Q: What does PET-OMat-S (machine-learned potential) give for B3As2Sb (Imm2) (-2.4% biaxial strain in the (010) plane)?
A: The volume per atom is 14.8 Å³/atom.

Task: estimate the r²SCAN result for rhombohedral MnMo4 (R-3m) (remark: not the ground state).
Answer: volume per atom 15.3 Å³/atom

Task: estimate the rigid-ion Morse (force field) result for CaZrO3 (R-3c).
Answer: volume per atom 13.3 Å³/atom
In experiments on CaZrO3 (Pm-3m), the volume is 12.99 Å³/atom (diffraction).

Task: estimate the AM05 result for cubic Sc2Hf2O7 (Fd-3m).
Answer: volume per atom 11.8 Å³/atom